According to MS-B86bl, Ta [Im-3m] (-1.5% biaxial strain in the (111) plane) has a ρ0λ within the basal plane of 4.112 10⁻¹⁶ Ω m², a ρ × λ parallel to the c axis of 3.995 10⁻¹⁶ Ω m², a strain energy Es of 6.974 meV atom⁻¹ and an average in-plane normal stress (+ tensile, − compressive) of -4.430 GPa.
At the r2SCAN level, Tl2ThSnS4 (thallium thorium tin sulfide) [P2/m, No. 10] shows a lowest Γ-point phonon frequency excluding acoustic modes (imaginary reported as negative) of 23.84 cm⁻¹.
According to r2SCAN, Ca2BeSbBi [Cmc2_1, No. 36] (remark: without LO-TO splitting) has a highest-frequency Γ mode without LO–TO splitting of 368 cm⁻¹.
According to PBEsol, intermetallic AgCuZn2 [I-4m2, No. 119] has a ρ0λ within the basal plane of 7.726 10⁻¹⁶ Ω m², a ρ × λ parallel to the c axis of 12.67 10⁻¹⁶ Ω m² and a Poisson's ratio νH in the Hill approximation of 0.397.
According to PBEsol, intermetallic VMoPt4 [Pmmm, No. 47] has a DOS near EF (about ±0.2 eV) of 0.650 states/eV per atom, a Voigt–Reuss–Hill shear modulus of 144.3 GPa, a Young's modulus (Voigt–Reuss–Hill average) of 371.6 GPa, a Poisson's ratio νH in the Hill approximation of 0.288, a longitudinal sound velocity vl (polycrystalline) of 5.237 km/s and a polycrystalline transverse sound velocity of 2.859 km/s.
According to PET-OMAD-S (machine-learned potential), KNa2BiO4 (potassium sodium bismuth oxide) [I-42m, No. 121] has an atomic volume of 17.1 Å3/atom.
According to PET-MAD-S 1.6 (machine-learned potential), NbVN2 (niobium vanadium nitride) [Pmm2, No. 25] (1 + 1 superlattice) has a Voigt–Reuss–Hill shear modulus of 224.7 GPa, a Young's modulus (Voigt–Reuss–Hill average) of 529.0 GPa, a Poisson's ratio νH in the Hill approximation of 0.177, a longitudinal sound velocity vl (polycrystalline) of 8.858 km/s, a polycrystalline transverse sound velocity of 5.548 km/s and a ΘD (elastic) of 850.8 K.
According to r2SCAN, FeB (iron boride) [P-6m2, No. 187] (+0.75% biaxial strain in the (11-20) plane) has a cell parameter a of 2.643 Å, a c of 2.694 Å, a density of 6.837 g/cm3, a nearest-neighbor distance averaged over all atoms of 2.030 Å, a shortest Fe–neighbor distance in the first coordination shell of 2.030 Å and a largest Fe–ligand distance in the first coordination shell of 2.035 Å. Experimentally, unstrained FeB (Pnma) has a density of 6.75 g/cm³.
According to r2SCAN, intermetallic TaNi6Ga [P-6m2, No. 187] has a DOS near EF (about ±0.2 eV) of 0.427 states/eV per atom.
According to HSE06, YLiO2 [R-3m] has an atomic volume of 14.9 Å3/atom. In the lab, YLiO2 (P21/c) shows a volume of 12.87 Å³/atom (diffraction).
At the PBEsol level, intermetallic Cu3Al [I4/mmm, No. 139] (on the lattice of Co3Al) shows a nearest-neighbor distance averaged over all atoms of 2.424 Å and a mean distance d_avg of the 8 nearest atoms from the Cu site of 2.424 Å.
According to PBEsol, Ba2MgInZn2Ga4 [C222, No. 21] (-0.5% biaxial strain in the (001) plane) (remark: without LO-TO splitting) has a highest-frequency Γ mode without LO–TO splitting of 245 cm⁻¹.
At the r2SCAN level, ordered Mg0.5Cd0.5Se [P-4m2, No. 115] (+1.5% biaxial strain in the (100) plane, other dimensions held) shows a lowest Γ-point phonon frequency excluding acoustic modes (imaginary reported as negative) of 42.45 cm⁻¹, a direction-averaged optical dielectric constant of 5.221 and a mean long-wavelength refractive index of 2.285.
At the HSE06 level, WSbO4 [Pnc2] (on the lattice of WBiO4) shows a DOS near EF (about ±0.4 eV) of 0.225 states/eV per atom.
According to r2SCAN, Mn5Si (manganese silicide) [R32, No. 155] has a DOS near EF (about ±0.2 eV) of 0.469 states/eV per atom, a spin polarization near EF of 1.42 % and a maximum spin magnetic moment on a single atom of 3.585 μ_B.
According to r2SCAN, FeAgO4 (iron silver oxide) [I-4, No. 82] (on the lattice of RuAgO4) (remark: doubtful: it relaxed to a cell whose proportions differ from the given one's by over 8%) has a DOS near EF (about ±0.2 eV) of 0.475 states/eV per atom, a spin polarization near EF of 82.71 % and a maximum spin magnetic moment on a single atom of 1.019 μ_B.